{"compound": "rock-salt ScP", "space_group": "Fm-3m, cubic", "method": "PBEsol", "theoretical density [g/cm3]": 3.487, "mean nearest-neighbour (NN) spacing [Å]": 2.625, "unit-cell parameter a [Å]": 5.249, "P-site bond length averaged over the 6 nearest neighbours [Å]": 2.625, "measured": "density 3.364 g/cm³ (X-ray), a = 5.312 Å (diffraction)"}
{"compound": "Sn2CTe2", "space_group": "I4/mmm, tetragonal", "method": "rev-vdW-DF2", "theoretical density [g/cm3]": 7.223, "mean nearest-neighbour (NN) spacing [Å]": 2.583, "unit-cell parameter a [Å]": 5.063, "lattice parameter c [Å]": 9.053, "Sn-site bond length averaged over the 2 nearest neighbours [Å]": 2.531}